BiIrTh [F4̄3m], (110) face, 4.8-Å-thick slab
functional: DFT-HSE06
calculated band gap: 0.7 eV

Au9Sn [C2/m], (010) surface, 8.3 Å film
functional: DFT-r2SCAN
calculated band gap: 0.0 eV

NbHf₂VC₄ [C2/m], (010) face, 7.9-Å-thick slab
functional: GAM
calculated band gap: 0.0 eV

Nb2RhAu2 [Immm]
functional: DFT-r2SCAN
calculated band gap: 0.0 eV

YAsO [Imm2], (100) face, 5.9-Å-thick slab
functional: DFT-r2SCAN
calculated band gap: 0.0 eV

CoAgCl₃ [Cmc2₁], two-dimensional crystal, 1L nanosheet
functional: DFT-PBEsol
remark: not the ground state
calculated band gap: 0.4 eV

ZnZr₂N [Cmcm]
functional: DFT-HSE06
calculated band gap: 0.0 eV

PbClI [P3m1]
functional: HSE12
calculated band gap: 3.7 eV

VSr₂N₃ [C2/c], (001) face, 12.2-Å-thick slab
functional: HISS+SOC
calculated band gap: 3.3 eV

V5Se4 [I4/m]
functional: HISS
calculated band gap: 0.0 eV

RuB₂ (ruthenium diboride) [Pmmn]
functional: DFT-HSE06
calculated band gap: 0.0 eV
expt.: band gap 0 eV (orthorhombic layered, puckered boron honeycomb, metallic, no gap)

WN [Pm-3m], (110) surface, 12.5 Å film
functional: r²SCAN+SOC
calculated band gap: 0.0 eV

CoIr₂Ge₄ [C2/m]
functional: DFT-HSE06
calculated band gap: 0.0 eV

ZrScN₂ [R3̄m], (112̄0) face, 6.4-Å-thick slab
functional: DFT-HSE06
calculated band gap: 0.0 eV

BiSnAu₂ [Pmmn], (100) face, 6.6-Å-thick slab
functional: DFT-PBEsol
calculated band gap: 0.0 eV

Nb2Sn3 [Cmce], (001) surface, 14.2 Å film
functional: DFT-HSE06
calculated band gap: 0.0 eV

FeNb₅ [C2/m]
functional: DFT-PBEsol
calculated band gap: 0.0 eV

Ni₃Pd₄Co [P3m1], (112̄0) face, 5.3-Å-thick slab
functional: DFT-HSE06
calculated band gap: 0.0 eV

ScBaSi [P4/nmm], (100) face, 4.8-Å-thick slab
functional: DFT-HSE06
calculated band gap: 0.0 eV

Al₄Cu₃ [R3m], (112̄0) face, 5.5-Å-thick slab
functional: DFT-r2SCAN
calculated band gap: 0.0 eV

Co2Pd6Ni [Fmmm], (100) surface, 3.8 Å film
functional: DFT-HSE06
calculated band gap: 0.0 eV

ZnAuHf₄C₂ [P6̄m2], (112̄0) face, 6.5-Å-thick slab
functional: DFT-r2SCAN
calculated band gap: 0.0 eV

HfTeSe₄ [C2/m], two-dimensional crystal, N = 3 layers
functional: HSE06+D3
calculated band gap: 1.2 eV

VBa₂O₄ [I4/mmm], (001) face, 19.9-Å-thick slab
functional: DFT-PBEsol
calculated band gap: 0.0 eV